DFT results

GGA-PBEsol predicts that tungsten mononitride [P6₃/mmc, No. 194] (-4.5% biaxial strain in the (0001) plane) has a N(E) within ~0.2 eV of E_F of 0.370 states/eV per atom, a strain energy of 117.5 meV per atom and a ⟨σ_∥⟩ (tension positive) of -45.10 GPa.

revPBE gives Sr2AgO4 [I4/mmm] (+1.5% uniaxial strain along [100]) (remark: doubtful) a N(E) within ~0.2 eV of E_F of 0.158 states/eV per atom.

GGA-PBEsol gives alpha-gallium oxide (-2% biaxial strain in the (0001) plane) (remark: without LO-TO splitting) a highest optical phonon frequency at Γ of 697 cm^-1. Measurements on Ga2O3 (corundum, R-3c) find a highest zone-centre phonon of 686.7 cm⁻¹ (film, Raman scattering).

PBE0@PBE predicts that Sr₂OSe [R3̄m, No. 166] has a computed smallest direct gap of 3.871 eV.